First-principles data

tetragonal calcium dicarbide (CaC2) (I4/mmm), (100) biaxial strain, ε = +2.4% | DFT-r2SCAN | computed direct gap Eg,dir: 2.748 eV
zinc monoselenide (ZnSe) | DFT-PBE | computed direct gap Eg,dir: 1.140 eV; vs experimental value: band gap = 2.58 eV (298 K, direct)
tetragonal Sr2ZnN2 (I4/mmm), pressure: 10 GPa | HSE06@PBE | computed direct gap Eg,dir: 1.872 eV
BN (P-6m2), at 3 GPa | GW (G0W0@PBE) | computed direct gap Eg,dir: 6.016 eV; vs experimental value: BN (hexagonal layered, P63/mmc): smallest direct gap = 6.36 eV (film, 300 K, photocurrent excitation spectroscopy)
NaCl-type barium monotelluride, (110) biaxial strain, ε = -1% | HSE06@PBE | computed direct gap Eg,dir: 2.525 eV
magnesium monoxide (MgO), uniaxial ε_[001] = +1.6%, ε⊥ = 0 | LAK | computed direct gap Eg,dir: 5.751 eV; vs experimental value: unstrained MgO (rock-salt, Fm-3m): band gap = 7.8 eV (approximate)
aluminium antimonide (AlSb), +1.5% uniaxial strain parallel to [001] | GW (G0W0@PBE) | computed direct gap Eg,dir: 2.254 eV; vs experimental value: unstrained AlSb (zincblende, F-43m): smallest direct gap = 2.22 eV
indium monophosphide (InP), (111) biaxial strain, ε = +0.75% | HSE06@PBE | computed direct gap Eg,dir: 1.228 eV; vs experimental value: unstrained InP (sphalerite, F-43m): band gap = 1.35 eV (at Γ)
CuAu-ordered Ga0.5Al0.5N, (001) biaxial strain, ε = +0.5% | HSE06@PBE | computed direct gap Eg,dir: 4.140 eV
trigonal ordered Ge0.25Si0.75 (P3m1), -0.5% uniaxial strain parallel to [0001] | HSE06@PBE | computed direct gap Eg,dir: 1.273 eV
antifluorite Li2Te (Fm-3m), at 4.5 GPa | GW (G0W0@PBE) | computed direct gap Eg,dir: 5.159 eV
AgBr (Fm-3m), on the lattice of AgCl | PBE0 | computed direct gap Eg,dir: 4.775 eV; vs experimental value: unstrained AgBr (phase not stated): smallest direct gap = 4.44 eV (4.2 K, exciton peak plus binding energy, optical absorption)
trigonal barium metaantimonate (BaSb2O6) (P-31m), lattice fixed to that of SrSb2O6 | DFT-PBEsol | computed direct gap Eg,dir: 3.187 eV
AlBN2 (P-4m2) | GW (G0W0@PBE) | computed direct gap Eg,dir: 4.522 eV
CuAu-ordered GaP0.5As0.5 | DFT-PBEsol | computed direct gap Eg,dir: 1.035 eV; vs experimental value: GaP0.5As0.5 (alloy, F-43m): smallest direct gap = 2.04 eV (polycrystal, 1e+17 carriers per cm³, 300 K, electroreflectance)
hexagonal lithium borocarbide (LiBC) (P63/mmc), pressure: 12 GPa | PBE+D3 | computed direct gap Eg,dir: 1.367 eV